First-principles data

| Compound | Space group | System | Theory | Remark | Calculated Eg [eV] | measured |
|---|---|---|---|---|---|---|
| NiLiSbO4 | #74 | - | HSE06 hybrid DFT | - | 3.30 | - |
| AgGe12Si16As3 | #1 | - | HSE06 hybrid DFT | - | 0.45 | - |
| Ge3F8 | #14 | - | HSE06 hybrid DFT | - | 5.87 | - |
| CaLi2SiO4 | #121 | - | evGW0 | - | 8.99 | - |
| Er3TlTe2 | #71 | - | r2SCAN+rVV10 | 4f levels left out | 0.00 | - |
| Cs2GeSe3 | #12 | - | HSE06+D3 | - | 2.69 | - |
| Hg3TeS2 | #5 | - | r2SCAN+rVV10 | - | 1.00 | - |
| Mg2Tl3F7 | #139 | - | HSE06 hybrid DFT | - | 4.62 | - |
| Co5Fe2Ti | #55 | - | r2SCAN meta-GGA | - | 0.00 | - |
| natroxalate (Na2C2O4) | - | - | HSE06 hybrid DFT | - | 5.13 | - |
| PtSe2 | R-3m | - | r2SCAN+rVV10 | - | 0.47 | PtSe2 (1T, P-3m1): band gap = 0.62 eV (film, bilayer, scanning tunneling spectroscopy) |
| Co6C13O12S2 | #9 | - | HSE06 hybrid DFT | - | 2.59 | - |
| In5Te | Cm | - | r2SCAN+rVV10 | - | 0.00 | - |
| RuTh2 | #140 | - | r2SCAN meta-GGA | - | 0.00 | - |
| Bi2SbSe | #166 | - | r2SCAN+rVV10 | - | 0.00 | - |
| MgHg2Te3 | Cc | - | HSE06+D3 | - | 1.19 | - |
| BiLaBa2O6 | #12 | - | HSE06 hybrid DFT | - | 3.54 | optical gap = 1.77 eV (monoclinic double perovskite, powder, diffuse reflectance) |
| InMg2CuTe4 | #121 | - | an optimally tuned hybrid with spin-orbit coupling | - | 1.98 | - |
| Bi2InAu3 | #166 | - | HSE06 with spin-orbit coupling | - | 0.00 | - |
| GaCu2BSe4 | #82 | - | DD-r2SCANH with spin-orbit coupling | - | 2.07 | - |
| SrMn4O8 | C2/m | - | r2SCAN meta-GGA | - | 0.95 | - |
| half-Heusler PtYSb | - | - | HSE06 hybrid DFT | - | 0.79 | band gap = 0.16 eV (high-temperature resistivity) |
| layered alpha-AlLiO2 | - | - | r2SCAN+rVV10 | - | 7.49 | - |
| LiVSiO4 | Pnma | - | r2SCAN+U | - | 1.43 | - |
| CrMg2N3 | #36 | - | HSE06 hybrid DFT | - | 1.74 | - |
| Zn2GeSiP4 | I-4 | start: r²SCAN | GW (G₀W₀@r2SCAN) | - | 2.06 | - |
| CrAl7Sc8F48 | #148 | - | HSE06 hybrid DFT | - | 6.09 | - |
| ordered Cd0.2Zn0.8S | #156 | - | HSE06+D3 | - | 2.66 | Cd0.2Zn0.8S (alloy, F-43m): band gap = 3.25 eV (film, 190 nm, optical absorption) |
| CuCa11Sr4O16 | #139 | - | r2SCAN0 | - | 4.56 | - |
| Sn2Ti3 | #127 | non-spin-polarized | r2SCAN meta-GGA | - | 0.00 | - |
| Cd12Mg3BaTe16 | #217 | - | HSEsol | - | 1.83 | - |
| Cd3TeS2 | #9 | start: r²SCAN | GW (G₀W₀@r2SCAN) | - | 1.91 | - |